Calculated properties

crystal	symmetry	case	method	remark	result	expt.
Ge3Si7	Cm	Ga substituting for Si (site 6 of 7), 1 in 21	PW91	doubtful: it includes the strain energy of another functional's geometry	substitution energy 0.4 eV	-
AlGaSb2	Cm	(010) facet, thickness t = 5.5 Å	GGA-PBEsol	-	work function 4.5 eV	-
NbTiC2	R-3m	(10-10) facet, thickness t = 5.4 Å	GGA-PBE	-	density of states within about 0.2 eV of the Fermi level 0.635 states/eV per atom	-
TiZrN2	R-3m	(10-10) facet, thickness t = 4.5 Å	GGA-PBEsol	-	work function 3.6 eV	-
ZnMg3O4	Pm	-	GGA-PBEsol	-	lattice constant a 5.105 Å; lattice constant b 3.283 Å; lattice constant c 5.659 Å	-
Au4O3S3	C2	(100) facet, thickness t = 8.6 Å	GGA-PBEsol	-	ionization potential 5.9 eV	-
Mg2CdZn3O6	P31m	(10-10) surface, 9.9 Å film	LDA	-	electron affinity 4.2 eV	-
In3Y5O12	P1	-	LDA	doubtful: it includes the strain energy of another functional's geometry	formation energy -3.2 eV/atom	-
C15 V2Zr	Fd-3m	substitutional Mn on the vanadium site (Mn_V), substituted fraction x = 1/16	SevenNet-0 (machine-learned potential)	-	substitution energy -0.8 eV	-
MnP2SnS6	C2	ultrathin sheet, 1-layer slab	rev-vdW-DF2	-	mean distance to the nearest neighbour 2.191 Å; height between the outermost atoms 3.355 Å; lattice constant a 6.316 Å	-
Nb2AlC MAX phase	P63/mmc	B substituting for C, 1 in 8	GGA-PBEsol	-	lattice constant a 3.096 Å; lattice constant c 13.87 Å; mean distance from the doped site to its 6 nearest neighbours 2.199 Å; change in volume per atom 0.568 %	-
CdI2-type HfS2	-	at a (0001) biaxial strain of -3%	PBE+D3(BJ)	-	lattice constant a 3.497 Å; lattice constant c 5.821 Å	unstrained HfS2 (CdI2 type, P-3m1): a = 3.635 Å
MnP-type PtSi	-	-	GGA-PBE	-	formation energy -0.6 eV/atom	formation enthalpy -120 kJ/mol (298.15 K)
Al	Fm-3m	(111) surface, 4.7 Å film	GGA-PBE	doubtful	density of states within about 0.2 eV of the Fermi level 0.606 states/eV per atom	-
Ni3Pd3CoV	P-4m2	-	MACE-MPA-0 (machine-learned potential)	-	volume 13 Å³/atom	-
M-NbYO4	-	(010) facet, thickness t = 16.4 Å	HSE06@PBE	-	computed smallest direct gap 5.374 eV	bulk NbYO4 (monoclinic fergusonite, C2/c): band gap 4.55 eV (powder, UV-vis diffuse reflectance)